Simulation summary

- monoclinic SnSi5N8 [Pm]: PBEsol volume 11.3 A^3/atom
- W2Mo2S7Se [Pm], sheet, 1 layer: PET-OMAD-S+D3(BJ) (machine-learned potential) cleavage energy E_cl 0.89 J/m²
- trigonal WMoN2 [P3m1]: r²SCAN (remark: doubtful: the average over energy may be far from the value at the Fermi level itself, and can even change the other way) density of states within about 0.4 eV of the Fermi energy 0.654 states/eV per atom
- rhombohedral ScAlN2 [R-3m], under +2% of biaxial strain in the (0001) plane ({111} on the underlying cubic axes): r²SCAN calculated widest band gap in the vicinity of the Fermi level 0.864 eV, calculated gap between the highest occupied and lowest unoccupied levels 0.864 eV
- Sb2Te3 [R-3m], neutral Sb vacancy, 35-atom cell: PBE+D3(BJ) calculated widest band gap in the vicinity of the Fermi level 0.210 eV, calculated gap between the highest occupied and lowest unoccupied levels 0.000 eV [measured: undoped Sb2Te3 (R-3m): band gap 0.3 eV (300 K)]
- cubic CsRbAgSbCl6 [F-43m]: PET-OMAD-S+D3(BJ) (machine-learned potential) E_f -1.39 eV per atom
- BiBr3 [C2/m]: PBE+D3(BJ) volume 35.6 A^3/atom [measured: volume 36.37 Å³/atom (diffraction)]
- rhombohedral Pb4S2SeTe [R3m], neutral S-site vacancy (site 2 of 2), under -2% of biaxial strain in the (0001) plane, 32-atom cell: PW91 net spin magnetisation per cell 0.001 Bohr magnetons, maximum local spin moment 0.000 Bohr magnetons
- Al3InS6 [R3]: PBEsol D_calc 3.542 g cm⁻³, ⟨d_NN⟩ 2.397 Å, length of lattice vector a 6.160 Å, c lattice constant 16.61 Å, average distance from Al to its 6 nearest neighbors 2.421 Å, average distance from In to its 6 nearest neighbors 2.604 Å
- monoclinic Al2Fe2Co [C2/m]: PBE volume 12.4 A^3/atom
- B2 TiCo(110) slab, 8.4 Å film: vdW-DF magnetic moment 0.06 μ_B/atom
- hexagonal zirconium nitride (ZrN) [P63/mmc], (10-10) facet, 8.2 Å film: PBEsol ⟨d_NN⟩ 2.219 Å, vertical distance between the film's topmost and bottommost nuclei 6.859 Å, min. internuclear distance 2.185 Å
- orthorhombic vanadium dioxide (VO2) [Pnma], (001) facet, 16.8 Å film: PBEsol surface energy σ 1.09 J/m²
- wurtzite silicon carbide(10-10) slab, 16.0 Å film, hydrogen-capped: PBEsol electron affinity (EA) 2.55 eV
- tetragonal tungsten trioxide (WO3) [P4/nmm]: r²SCAN volume 14.0 A^3/atom [measured: volume 13.83 Å³/atom (diffraction)]
- monoclinic SnGe3Se2Te2 [Pm], neutral Sn-on-Te antisite defect (6-fold site), 32-atom cell, from the pure elements: PBEsol (remark: doubtful: it includes the strain energy of another functional's geometry) formation energy 1.41 eV
- PbSiGe2 [R3m], (11-20) surface, 4.2 Å film: PBE valence band maximum below the vacuum level 4.55 eV
- tetragonal Zr2Fe(101) slab [I4/mcm], 8.3 Å film: r²SCAN density of states within about 0.2 eV of the Fermi energy 1.136 states/eV per atom
- cubic barium stannate: AM05 calculated E_g 0.33 eV [measured: band gap 3.0 eV (perovskite, approximate)]
- cubic Zr4Co4Bi3Sb [P-43m]: PET-OMat-S (machine-learned potential) G_VRH 72.26 GPa, Young's modulus (Voigt–Reuss–Hill average) 179.7 GPa, largest normal-mode wavenumber at the simulation cell's Brillouin-zone center 235.8 1/cm, ZrCoBi–ZrCoSb mixing energy (F-43m endmembers as reference) 3.637 meV atom⁻¹, Poisson's ratio (Voigt–Reuss–Hill average) 0.244, longitudinal sound speed in the polycrystalline material 4.758 km s⁻¹
- LaSi2TaO8 [I-4m2]: MACE-MPA-0+D3(BJ) (machine-learned potential) C44 60.68 GPa, Poisson's ratio (Voigt–Reuss–Hill average) 0.329, longitudinal sound speed in the polycrystalline material 7.008 km s⁻¹, polycrystalline transverse sound velocity 3.537 km s⁻¹, Debye temperature from elastic constants 517.0 K
- CaMoS2Cl [I-4m2]: PET-OMat-S (machine-learned potential) E_f -1.13 eV per atom
- cubic potassium (K) [Im-3m], (001) facet, 7.8 Å film: r2SCAN+rVV10 workfunction 2.14 eV [measured: K (Im-3m): work function 2.25 eV (approximate, photoelectric threshold)]
- hexagonal CaAgP [P-62m]: r²SCAN length of lattice vector a 7.030 Å, c lattice constant 4.184 Å, D_calc 4.977 g cm⁻³, ⟨d_NN⟩ 2.757 Å, average distance from P to its 9 nearest neighbors 2.850 Å [measured: a = 7.045, c = 4.174 Å (diffraction)]
- orthorhombic CuAl5 [Cmmm]: PBEsol density of states within about 0.2 eV of the Fermi energy 0.369 states/eV per atom
- hcp technetium: PW91 density of states within about 0.2 eV of the Fermi energy 1.013 states/eV per atom
- cubic scandium nitride: PBE length of lattice vector a 4.506 Å, D_calc 4.280 g cm⁻³, ⟨d_NN⟩ 2.253 Å, average distance from Sc to its 6 nearest neighbors 2.253 Å [measured: a = 4.44 Å (diffraction), density 4.21 g/cm³ (B1)]
- trigonal ScInN2 [P3m1]: r²SCAN static k value 12.3
- rhombohedral PbCdTe2(10-10) slab [R-3m], 7.8 Å film: PBEsol valence band maximum below the vacuum level 4.87 eV
- BiSbTe3 [R3m]: MACE-MPA-0+D3(BJ) (machine-learned potential) E_f -0.20 eV per atom
- BiSbSeTe2 [C2/m], sheet, 1 layer: HSE06@PBE valence band maximum below the vacuum level 5.26 eV
- cubic Si7C [P-43m]: GFN1-xTB (tight binding) longitudinal sound speed in the polycrystalline material 8.736 km s⁻¹, polycrystalline transverse sound velocity 4.753 km s⁻¹, Debye temperature from elastic constants 592.7 K